Pb4Sn3S7 (#44), uniaxially strained by -1.5% along [100] | HSE12 | atomic volume 25.5 Å³ per atom
rock-salt PbSe (Fm-3m), at 2 GPa | WC | atomic volume 27.5 Å³ per atom [expt.: PbSe (Fm-3m) at ambient pressure: volume = 28.45 Å³/atom (120 K, diffraction)]